Calculated properties

Calculations on hexagonal Tc₂Sc (P6₃/mmc) with r²SCAN yield a density of 7.94 g cm⁻³, a decomposition energy ΔEd (compound minus competing phases) of 11 meV/atom and a density of states at the Fermi energy of 0.90 per eV per atom. Calculations on KZnAlAs2 (I-4m2) (temperature: 300) with Boltzmann equation in PET-MAD, on a structure that the potential relaxed and DFT didn't yield an off-diagonal share of the lattice thermal conductivity at 300 K in an MLIP-based BTE calculation of 2.50 %, a fractional four-phonon scattering rate Γ4/Γ_tot of heat-carrying phonons at 300 K from the Boltzmann transport equation (BTE) using an ML interatomic potential of 17.6 %, a phonon mean free path at 50% cumulative lattice thermal conductivity at 300 K (BTE, machine-learning potential) of 21.9 nm, an a-axis lattice thermal conductivity at 300 K (BTE, machine-learned potential) of 4.38 W m-1 K-1, a b-axis lattice thermal conductivity at 300 K (machine-learned interatomic potential, phonon BTE) of 4.38 W m-1 K-1 and a lattice thermal conductivity along [001] at 300 K obtained by solving the BTE with MLIP force constants of 1.08 W m-1 K-1. Calculations on orthorhombic InNaSb₄ (Pnma) with r²SCAN yield a formation energy of -0.22 eV atom⁻¹. With r²SCAN, we obtain for rhombohedral Mg₁₂Sc₂N₃ (R3̄m) a bulk elastic modulus of 59 GPa. With HSE06, with r2SCAN's spin-orbit correction, we obtain for BiIn2S4 (P4/nnc) (wavelength: 355, thickness: 2000, diameter: 80, bias: 5, gap: HSE06, bands: semilocal) a calculated photodiode band gap of 2.17 eV. Calculations on tetragonal lead(II) titanate (P4mm) with HSE06 yield a calculated smallest valence-to-conduction band separation at the same k-point of 3.98 eV. With r²SCAN, we obtain for RbLaSiO4 (P212121) a magnetic moment of 0.00 μ_B/atom. With HSE06, we obtain for Zn3WN4 (P-43m) a calculated smallest valence-to-conduction band separation at the same k-point of 3.60 eV and a calculated electronic band gap Eg with SOC included of 3.13 eV. Measurements on Zn3WN4 (Pmn21) find a band gap of 4.0 eV (powder, diffuse reflectance).